We ran GGA-PBEsol on a two-dimensional (2D) nanosheet of AsP (C2/m, No. 12) (1-layer) and found that its calculated minimum direct band gap is 1.775 eV. In experiments on bulk P0.5As0.5 (alloy, Cmce), the band gap is 0.26 eV (absorption edge from polarised infrared reflection). When AuCu5AgIn2 (Cm) is calculated with GGA-PBEsol, the aggregate compressional wave velocity VP is 4.033 km s⁻¹, the S-wave velocity of the polycrystalline material is 1.724 km s⁻¹ and the θD^el is 237.1 K. We ran r2SCAN+D3(BJ) on a neutral Al-on-In antisite in ScInAlN3 (C2/c) (36-atom cell, from the pure elements) and found that its formation enthalpy is -2.72 eV. We ran HSE06 hybrid DFT on IrGa2 (10-10) (P-62m, No. 189) (slab thickness = 6.1 Å) (remark: doubtful) and found that its density of states within about 0.2 eV of the Fermi energy is 0.430 states/eV per atom. When Ag2Cu7Al3 (Imm2, No. 44) is calculated with r2SCAN+D4, the density of states within about 0.4 eV of the Fermi energy is 0.274 states/eV per atom. When Zr_Hf^{0} in HfZr3Sn2N2 (P3m1, No. 156) (32-atom supercell) is calculated with BLYP (remark: doubtful), the density of states within about 0.4 eV of the Fermi energy is 0.493 states/eV per atom. When a neutral Ga vacancy (next to 1 Fe, 9 Ga and 1 Mn) in MnFeGa12 (Amm2) (28-atom cell, from the pure elements) is calculated with GGA-PBEsol (remark: doubtful: a label or description may not fit the structure that was computed), the formation enthalpy is -0.15 eV. When K4Sc2In2PO7 (Cm) (close pair) is calculated with HSE12s (remark: doubtful: it includes the strain energy of another functional's geometry), the pair binding energy (negative = bound) is -2.346 eV.